Calculated properties

Q: What does hybrid DFT (HSE06) give for TiCaO$_3$ (R$\bar{3}$)?
A: The calculated least direct gap is 5.47 eV, the density is 3.74 g/cm³ and the energy above competing phases is 34 meV/atom.
Experiment gives TiCaO3 (orthorhombic perovskite, Pnma) a smallest direct gap of 3.5 eV (Gamma-Gamma, approximate). Experiment gives TiCaO3 (perovskite, orthorhombic Pbnm, Pnma) a density of 4.044 g/cm³ (from unit cell).

Task: estimate the hybrid DFT (HSE06) result for CaSr$_5$O$_6$ (C2/m).
Answer: calculated band gap 4.84 eV

Q: What does derived from AMSET without the carriers' screening of phonons (r²SCAN's bands fitted to HSE06's, with spin-orbit coupling), and from the phonons' Boltzmann equation (r²SCAN+rVV10) give for Cd2ZnSe3 (Imm2)?
A: The peak figure of merit with electrons at 300 K for the calculated lattice is 0.0158.

Q: What does r²SCANh give for GaInMgO$_4$ (R3m)?
A: The calculated band gap is 3.65 eV.

Q: What does DFT (r2SCAN) give for SrSn3S4 (R-3m)?
A: The bulk modulus is 57 GPa.

Task: estimate the linear response in r²SCAN result for Y$_2$GeSe (R$\bar{3}$m).
Answer: electron-phonon coupling λ 0.12

Q: What does Boltzmann equation in r²SCAN give for CdCu$_2$SiTe$_2$S$_2$ (C2)?
A: The share of the lattice thermal conductivity that is tunnelling between modes at 300 K by the Boltzmann equation in r2SCAN is 1.91 %, the ratio of the lattice thermal conductivity in r2SCAN at 300 K in the best direction to that in the worst is 1.12, the lattice thermal conductivity in r2SCAN at 300 K in the worst direction is 3.48 W/(m K), the mean width of the phonons, as a share of their frequency, in r2SCAN at 300 K is 2.7 % and the mean lattice thermal conductivity at 300 K by the Boltzmann equation in r2SCAN is 3.75 W/(m K).

Task: estimate the DFT (r2SCAN) result for VTiB$_4$ (P6/mmm).
Answer: net moment 0.00 μB/atom

Q: What does DFT (r2SCAN) give for ordered PdIn$_{0.5}$Al$_{0.5}$ (P4/mmm)?
A: The resistivity at 300 K of a square wire 8 nm wide in r2SCAN, with any correction for spin-orbit coupling is 19.5 μΩ cm, the Drude lifetime of the electrons at 300 K in r2SCAN, with any correction for spin-orbit coupling is 10.1 fs, the phonon-limited resistivity at 77 K by Ziman's formula is 1.67 μΩ cm, the plasma energy in r2SCAN, with any correction for spin-orbit coupling is 7.52 eV, the rise of the phonon-limited resistivity with temperature at 300 K in r2SCAN, with any correction for spin-orbit coupling is 0.350 % per K and the ratio of the highest to the lowest resistivity by direction in r2SCAN, with any correction for spin-orbit coupling is 1.12.

Q: What does linear response in r²SCAN give for In$_4$YLi$_3$ (Fmm2) (spin-orbit: if heavy)?
A: The electron-phonon coupling λ in r2SCAN, with any correction for spin-orbit coupling is 0.63.

Q: What does r²SCAN+U give for Li$_4$Ni$_3$MnP$_4$O$_{16}$ (Pm)?
A: The free path beyond which half of the heat is carried at 300 K by the Boltzmann equation in r2SCAN+U is 15.9 nm and the share of the heat-carrying phonons' scattering that is by four-phonon collisions at 300 K by the Boltzmann equation in r2SCAN+U is 8.4 %.

Q: What does r²SCAN+U give for Mo$_3$Ni$_2$O$_8$ (P6$_3$mc) (remark: the magnetic order is undecided)?
A: The largest atomic moment is 1.70 μB, the magnetisation is 0.33 T and the lead of parallel spins over the best other order is -1 meV per magnetic atom.
Measurements on it find an ordered moment of 1.1 μB (hexagonal, polar honeycomb M2Mo3O8 type, single crystal, for Ni, 2 K, single-crystal neutron diffraction).

Q: What does Boltzmann equation in r²SCAN+U give for wolframite WNiO$_4$ (remark: without scattering by spins)?
A: The ratio of the best direction's lattice thermal conductivity to the worst's at 300 K by the Boltzmann equation in r2SCAN+U is 1.79, the lattice thermal conductivity in its worst direction at 300 K by the Boltzmann equation in r2SCAN+U is 6.88 W/(m K), the mean lattice thermal conductivity at 300 K by the Boltzmann equation in r2SCAN+U is 9.22 W/(m K) and the mean lattice thermal conductivity in r2SCAN+U at 300 K in grains of 50 nm is 5.0 W/(m K).

Task: estimate the DFT (r2SCAN) result for Ni$_7$CaO$_{12}$ (Im$\bar{3}$).
Answer: net moment 0.30 μB/atom

Q: What does DFT (r2SCAN) give for OsLi$_4$O$_5$ (I4/m)?
A: The largest atomic moment is 0.74 μB, the magnetisation is 0.00 T and the lead of parallel spins over the best other order is -135 meV per magnetic atom.

Q: What does HSE06 without dispersion (on r²SCAN+D3's structures) give for Sb$_2$S$_3$ (Pnma) (scheme: MBD-FI, parts: chains)?
A: The binding energy of chains in HSE06 without a dispersion term is 122 meV/Å.

Q: What does hybrid DFT (HSE06) give for Nb$_3$ScO$_9$ (P2$_1$/m)?
A: The energy of formation is -2.87 eV/atom.

Q: What does r²SCAN+D4 give for AuAsSe (Pca2$_1$)?
A: The energy of formation is -0.10 eV/atom.

Task: estimate the r²SCAN's bands fitted to HSE06's (with spin-orbit coupling) result for GaSbS4 (P2/m).
Answer: band gap of the bands used, in HSE06 with spin-orbit coupling 1.00 eV

Q: What does Meep, on r²SCAN give for Ni$_{25}$Ba$_6$S$_{27}$ (Pm$\bar{3}$m)?
A: The wire-grid extinction ratio at 365 nm is 7.6 dB and the wire-grid transmittance at 365 nm is 70 %.

Q: What does DFT (r2SCAN) give for the (2 0 $\bar{1}$) surface plane of Tc$_2$Y$_2$C$_3$ (C2/m)?
A: The surface energy is 2.14 J/m2.

Q: What does DFT (r2SCAN) give for Pt$_{12}$Si$_5$ (I4/m)?
A: The volume is 14.8 Å³/atom.

Q: What does DFT (r2SCAN) give for MgO (Fm-3m)?
A: The volume is 9.2 Å³/atom.
In the lab, it shows a volume of 9.34 Å³/atom (296 K, diffraction).

Q: What does DFT (r2SCAN) give for Os$_3$Re (Pm$\bar{3}$m)?
A: The shear modulus is 249 GPa and the Young's modulus is 622 GPa.

Q: What does derived from Eliashberg theory (on r²SCAN's linear response, with PBEsol's spin-orbit correction) give for In$_3$Au$_3$Sr (Pmmn)?
A: The thermodynamic critical field at 0 K is 2 mT.

Task: estimate the DFT (r2SCAN) result for GaY$_4$N$_3$ (P6$_3$/mmc).
Answer: ratio of the second-greatest to the greatest of the three principal plasma energies 1, share of sunlight that a flat surface absorbs 57 %, transmittance of daylight through a film 10 nm thick 57 %, plasmonic quality −ε1/ε2 at 633 nm 0.00, reflectance at 633 nm 35 % and contrast of the reflectance between polarisations at 633 nm 13 points

Task: estimate the DFT (r2SCAN) result for Cu2CdGeTe2S2 (C2).
Answer: lattice thermal conductivity in its best direction at 300 K by the Boltzmann equation in r2SCAN 3.94 W/(m K)

Q: What does DFT (PBEsol) give for VTa$_5$ (Cmmm) (wavelength: 555, thickness: 200)?
A: The least plasma energy over polarisations is 7.06 eV, the ratio of the second-greatest to the greatest of the three principal plasma energies is 0.86, the reflectance at 555 nm is 47 %, the plasmonic quality −ε1/ε2 at 555 nm is 0.00, the lightness L* is 75 and the redness a* is 1.

Q: What does a photodiode's simulation (drift-diffusion, with HSE06's gap and AMSET on r²SCAN's bands) give for Ca$_4$SbBr$_5$ (Cmmm) (wavelength: 355, thickness: 2000, diameter: 80, bias: 5, gap: HSE06, bands: semilocal)?
A: The photodiode bandwidth is 1.05 GHz, the quantum efficiency at 355 nm is 100 %, the bandwidth-efficiency product is 1.05 GHz and the saturation current density is 65.0 A/cm².

Q: What does r²SCAN+rVV10 give for BiPt$_2$La$_4$ (I$\bar{4}$2d)?
A: The bulk modulus is 39 GPa.

Task: estimate the r²SCAN+rVV10, from the Fermi surface result for Sn$_4$As$_3$ (R$\bar{3}$m).
Answer: mean plasma frequency 5.08 eV

Task: estimate the DFT (r2SCAN) result for Sn$_3$Hg$_2$Ac$_2$ (Cmmm) (remark: with spin-orbit coupling).
Answer: energy above competing phases 117 meV/atom